Computed values

1. PtPd (space group Pmmn): BEEF-vdW average DOS within approximately ±0.2 eV of the Fermi level 2.127 states/eV per atom, avg. Fermi velocity vF 2.429 10⁵ m/s, direction-averaged Drude plasma frequency 6.193 eV, mean ρ0 × λ over crystal directions 5.258 10⁻¹⁶ Ω m²
2. Cd2BeSSe2 (space group P3m1): r2SCAN formation energy from the elements -0.78 eV atom⁻¹
3. YAgZrS4 (space group Imma): PBEsol (remark: without LO-TO splitting) top zone-centre optical mode 345 cm⁻¹
4. Cs2PbCl2At2 (space group I4/mmm), at 3 gigapascals: LDA volume per atom 36.6 A^3/atom
5. Ba2IrO4 (space group I4/mmm): HSE06 calculated energy band gap 0.00 eV [experimental value: Ba2IrO4 (I4/mmm): band gap = 0.11 eV (film, 295 K, optical absorption edge)]
6. Zr2Te3SeCl4 (space group Cm), under +4.5% shear between [100] and [010]: HSE06 (remark: doubtful: two programs disagree under PBEsol) calculated energy band gap 1.74 eV
7. Ti2IrAl5 (space group C222): rSCAN average DOS within approximately ±0.2 eV of the Fermi level 0.469 states/eV per atom
8. AgRhPbS4 (space group Imma): PBEsol (remark: doubtful: the gap is so narrow that the bands may be crossed or inverted) calculated Eg (direct) 0.122 eV
9. CaMgPH (space group R-3m): TASK calculated Eg (direct) 3.391 eV
10. orthorhombic cesium lead tribromide, -1.2% strain applied along the [100] axis: HSE06 calculated energy band gap 3.69 eV
11. PtGeS (space group P213): PBEsol formation energy from the elements -0.66 eV atom⁻¹
12. Ba2CuS3 (space group Immm): SevenNet-l3i5 (machine-learned potential) formation energy from the elements -1.42 eV atom⁻¹
13. Ta4NiPd5 (space group Cmmm): PET-OMat-S (machine-learned potential) formation energy from the elements -0.30 eV atom⁻¹
14. Rb4SSe (space group R-3m): BLYP+D3 calculated energy band gap 2.01 eV
15. RuPt (space group R-3m): PBEsol+DMFT highest long-lived on-site d-electron moment in the paramagnetic (PM) phase 0.116 μ_B, maximum instantaneous local moment of a d shell 1.603 μ_B, QP mass enhancement 1.120
16. SrPd2P2 (space group I4/mmm): LDA average DOS within approximately ±0.2 eV of the Fermi level 0.358 states/eV per atom
17. GdGa3O6 (space group C2/m): PBEsol G_VRH 59.33 GPa, E_VRH 154.5 GPa, highest phonon frequency at q = 0 for the cell used in the calculation 753.8 cm⁻¹, maximum site-projected spin moment 6.847 μ_B, Poisson's ratio from the Hill-averaged bulk and shear moduli 0.302, polycrystalline longitudinal sound velocity 5.830 km/s
18. Cd4SSeTe2 (space group R3m): PBEsol G_VRH 14.57 GPa, E_VRH 39.60 GPa, elastic stiffness c11 69.98 GPa, elastic stiffness c12 36.57 GPa, elastic stiffness c13 33.12 GPa, elastic stiffness c33 76.73 GPa
19. TiPtCu (space group P4/nmm): vdW-DF2 volume per atom 16.1 A^3/atom
20. LiZrAsO5 (space group C2/c): SevenNet-0 (machine-learned potential) formation energy from the elements -2.26 eV atom⁻¹
21. CaSF (space group C2/m): SOGGA softest optical mode frequency at q = 0 (negative if unstable) 77.43 cm⁻¹, ⟨ε∞⟩ 3.857, n∞ (orientational average) 1.964
22. Mg3GeS4 (space group I-42m), on the lattice of Mg3GeSe4: DD-r2SCANH calculated Eg (direct) 3.582 eV
23. AuGaS2 (space group R-3m): SG4 volume per atom 19.6 A^3/atom
24. TeS2 (tellurium disulfide) (space group R-3m): r2SCAN+rVV10 calculated energy band gap 0.47 eV